Task: estimate the HSE06 hybrid DFT result for a (101)-oriented surface of HfTa$_4$Nb$_5$ (P4/mmm, #123) (12.9 Å thick).
Answer: workfunction 3.69 eV

Task: estimate the HSE06 hybrid DFT result for AlZn$_5$SeTe$_5$ (P1, #1) (widely separated impurity pair).
Answer: theoretical widest gap in the density of states around E$_F$ 1.688 eV and theoretical energy gap between occupied and unoccupied states 0.000 eV

Q: What does r2SCAN meta-GGA give for a 2D sheet of NbSiSe (P4/nmm, #129) (2-layer slab) (remark: doubtful)?
A: The workfunction is 4.61 eV.

Q: What does r2SCAN+D3(BJ) give for OsHBrCl$_5$ (Cm, #8) (remark: doubtful)?
A: The electron band mass is 1.33 mₑ.

Q: What does r2SCAN meta-GGA give for a (001)-oriented surface of Ta$_3$WRu$_2$ (Imma, #74) (13.4 Å thick)?
A: The theoretical E$_{gap}$ is 0.00 eV.

Q: What does GGA-PBEsol give for a (001)-oriented surface of ZrAuGa (Pnma, #62) (11.8 Å thick)?
A: The workfunction is 4.09 eV.

Task: estimate the PBEsol+DMFT result for a (010)-oriented surface of VWAsP (Pmn2$_1$, #31) (11.4 Å thick).
Answer: largest lasting magnetic moment of any d shell in the paramagnetic regime 0.236 μ_B, largest unscreened (instantaneous) d-shell local moment 1.893 μ_B and effective mass enhancement 1.147

Q: What does rMGGAC give for Mg$_3$IrGa$_3$Ge$_2$ (P-62m, #189)?
A: The theoretical E$_{gap}$ is 0.00 eV.

Q: What does GGA-PBEsol give for a sheet of WO2Cl2?
A: The valence band maximum below the vacuum level is 7.99 eV.

Q: What does DFT-LDA give for Cs6Na3Ir3O2Cl16 (P1) (middle pair)?
A: The net magnetic moment of the simulation cell (spin only) is 2 μ_B and the maximum local spin moment is 0.513 μ_B.

Q: What does GGA-PBEsol give for a (100)-oriented film of Ti$_2$C (dititanium carbide) (thickness ≈ 10 Å, Cr substituted for the outermost Ti)?
A: The D(E) averaged from about 0.2 eV below to about 0.2 eV above E$_F$ is 0.863 states/eV per atom and the spin polarisation in the vicinity of the Fermi level is 15.64 %.

Q: What does MACE-MPA-0 (machine-learned potential) give for Co2NiPd5 (P2/m)?
A: The isotropic shear modulus μ (Hill approximation) is 68.39 GPa, the Young's modulus (Voigt–Reuss–Hill average) is 180.6 GPa, the maximum phonon frequency at Γ (simulation cell) is 244.9 cm^-1, the energy relative to the composition-weighted average of CoNi$_3$ and CoPd$_3$ in their R-3m forms is 34.72 meV atom⁻¹, the Poisson's ratio (Voigt–Reuss–Hill average) is 0.320 and the longitudinal acoustic velocity (polycrystalline average) is 4.957 km/s.

Task: estimate the HISS result for a neutral Li-on-Re antisite defect (LiRe) in LiReO$_3$ (R3c, #161) (40-atom supercell).
Answer: D(E) averaged from about 0.4 eV below to about 0.4 eV above E$_F$ 0.207 states/eV per atom

Task: estimate the HSE06 hybrid DFT result for Ca$_2$FeSbO$_6$ (P2$_1$/c, #14) (remark: not the ground state).
Answer: theoretical widest gap in the density of states around E$_F$ 3.255 eV, theoretical energy gap between occupied and unoccupied states 3.255 eV and maximum local spin moment 4.195 μ_B

Task: estimate the BLYP result for ZrIr$_2$In (I4/mmm, #139).
Answer: D(E) averaged from about 0.4 eV below to about 0.4 eV above E$_F$ 0.268 states/eV per atom

Task: estimate the GGA-PBEsol result for a (001)-oriented surface of SrZn (Pnma, #62) (12.4 Å thick).
Answer: workfunction 2.80 eV

In the lab, Ca (Fm-3m) shows a volume of 43.93 Å³/atom (298 K, diffraction).
Task: estimate the OFR2 result for hcp Ca (P63/mmc).
Answer: V/N 41.5 Å³ per atom

Task: estimate the HSE06 hybrid DFT result for a substitutional In impurity at the Mg site (InMg) (next to 8 Pt and 4 Zn) in ordered Mg$_{0.75}$Zn$_{0.25}$Pt (C2/m, #12) (on 1 of 12 sublattice sites) (remark: doubtful).
Answer: D(E) averaged from about 0.4 eV below to about 0.4 eV above E$_F$ 0.201 states/eV per atom

Task: estimate the r2SCAN+rVV10 result for a (10-10)-oriented surface of MnGe (manganese monogermanide) (P6/mmm, #191) (15.9 Å thick).
Answer: workfunction 4.52 eV

Q: What does BEEF-vdW give for a neutral Sb vacancy defect (VSb) in GaSb (gallium(III) antimonide) (P4$_2$/mnm, #136) (32-atom supercell, Ga-rich conditions) (remark: doubtful)?
A: The formation enthalpy is 1.89 eV.

Task: estimate the SevenNet-0 (machine-learned potential) result for Si$_3$CO$_8$ (C2, #5).
Answer: speed of sound (shear waves, polycrystal) 3.381 km/s and Debye characteristic temperature from elastic data 461.4 K

Q: What does r2SCAN meta-GGA give for a substitutional Hf impurity at the Yb site (HfYb) in YbAu$_2$ (I4/mmm, #139) (on 1 of 9 sublattice sites) (remark: doubtful)?
A: The D(E) averaged from about 0.4 eV below to about 0.4 eV above E$_F$ is 4.522 states/eV per atom.

Q: What does r2SCAN meta-GGA give for a substitutional Sc impurity at the Zr site (ScZr) in C49 zirconium disilicide (10% Sc doping)?
A: The cell length a is 3.693 Å, the b lattice parameter is 14.88 Å, the lattice parameter c is 3.657 Å, the average distance from the dopant site to its 10 nearest neighbors is 2.806 Å and the per-atom volume change ΔV/V$_0$ is 0.018 %.

Task: estimate the r2SCAN meta-GGA result for a (110)-oriented surface of FeB-type zirconium monogermanide (5.1 Å thick).
Answer: surface energy per unit area 1.48 J/m^2